| Formula | Symmetry | System | Theory | Remark | Result | measured |
|---|---|---|---|---|---|---|
| Ti6BSi2 | P-62m | +1% biaxial strain in the (0001) plane | PBE | - | atomic volume 14.9 Å³/atom | unstrained Ti6BSi2 (P-62m): volume = 14.86 Å³/atom (diffraction) |
| Ta2NbN3 | P-6 | - | PW91 | - | calculated band gap 0.00 eV | - |
| Ca2HgH6 | I4/mmm | - | SCAN | - | calculated band gap 0.00 eV | - |
| cubic perovskite barium titanate | - | -2% uniaxial strain along [001] | LDA | - | calculated band gap 1.68 eV | unstrained BaTiO3 (Pm-3m): band gap = 3.41 eV (thermal gap from high-temperature equilibrium conductivity (above 600 C), conductivity minimum vs PO2) |
| ordered In0.75Al0.25P | P-43m | -1.2% biaxial strain in the (001) plane | PBE | - | calculated band gap 1.04 eV | In0.75Al0.25P (alloy, P63mc): band gap = 2.05 eV (nanostructure, 300 K, cathodoluminescence) |
| KLuS2 | R-3m | - | PBE | - | unit-cell edge length a 3.976 angstrom; c lattice constant 22.07 angstrom; density ρ 4.588 g/cm3; average nearest-neighbor distance 2.839 angstrom; d_min(Lu–first shell) 2.722 angstrom; maximum distance from Lu to its first-shell neighbors 2.722 angstrom | a = 3.949 Å (X-ray diffraction) |
| ordered SnS0.5Se0.5 | Amm2 | - | rev-vdW-DF2 | - | maximum distance from Se to its first-shell neighbors 2.966 angstrom | - |
| InGaSe2Te | R3m | - | MACE-MPA-0 (machine-learned potential) | doubtful: it includes the strain energy of another functional's geometry | formation enthalpy -0.36 eV/atom | - |